Computed values

When ordered Hf₀.₇₅Ti₀.₂₅S₂ (P3̄m1) is calculated with PBE+D3(BJ), the theoretical bandgap energy is 0.38 eV.

Experiment gives In2O3 (R-3c) a band gap of 3.0 eV (corundum type, approximate). We ran HSE06@PBE on corundum-type indium sesquioxide and found that its theoretical bandgap energy is 2.92 eV.

When the (10-10) surface of W2Mo (P-3m1) (11.6 Å film) is calculated with GGA-PBEsol, the theoretical bandgap energy is 0.00 eV.

In experiments on bulk SiC (α, P63mc), the band gap is 2.99 eV (300 K, indirect). We ran DFT-LDA on a (001) slab of B1 silicon carbide (8.1 Å slab) and found that its theoretical bandgap energy is 0.00 eV.

When L10 NiPd (P4/mmm) is calculated with r²SCAN, the theoretical bandgap energy is 0.00 eV.

When SnPdAuIn (P3m1) is calculated with r²SCAN, the theoretical bandgap energy is 0.00 eV.

Measurements on bulk MgSiN2 (Pna21) find a band gap of 5.6 eV (X-ray emission and absorption). We ran PBE+D3 on the (100) surface of orthorhombic MgSiN2 (Pna21) (10.6 Å film) and found that its theoretical bandgap energy is 2.20 eV.

In experiments on InSe (R3m), the optical gap is 2.84 eV (nanostructure, 1 layer, 300 K, Photoluminescence). When a sheet of InSe (R3m) (2 layers) is calculated with PBE+D3, the theoretical bandgap energy is 1.08 eV.

When a freestanding sheet of ordered Sn₀.₅Ge₀.₅Se (P2₁/m) (2-layer-thick film) is calculated with HSE06@PBE, the theoretical bandgap energy is 1.10 eV.

When ordered ReS₁.₅Se₀.₅ (P3m1) is calculated with HSE, the theoretical bandgap energy is 0.00 eV.

Measurements on GeSe (Pnma) find a band gap of 1.08 eV (indirect). We ran rev-vdW-DF2 on α-germanium monoselenide (Pnma) and found that its theoretical bandgap energy is 0.66 eV.

We ran HSE06+D3(BJ) on In9AlGa2Te3Se9 (P31m) and found that its theoretical bandgap energy is 0.88 eV.

When bulk Li2CO3 (C2/c) is measured, the optical gap is 7.5 eV (roughly, between 7.1 and 7.6 eV by the onset's assumed shape, at 295 K, by reflection electron energy loss spectroscopy). When a (001) slab of zabuyelite (lithium carbonate) (11.5 Å slab) is calculated with HSE06@PBE, the theoretical bandgap energy is 6.80 eV.

When a (010) slab of Al₂Ti (Cmmm) (18.1 Å slab) is calculated with r²SCAN, the theoretical bandgap energy is 0.00 eV.

When a (112̄0) slab of SrRbCO₃F (P6̄m2) (7.9 Å slab) is calculated with GGA-PBEsol, the theoretical bandgap energy is 3.62 eV.

In the lab, TiO2 (Pbcn) shows an optical gap of 3.18 eV (nanostructure, roughly, taken as an indirect gap, at an unstated temperature, by EELS and diffuse reflectance, on a nanocrystalline powder). When a (100) slab of α-PbO2-type titania (6.9 Å slab) is calculated with HSE03, the theoretical bandgap energy is 3.72 eV.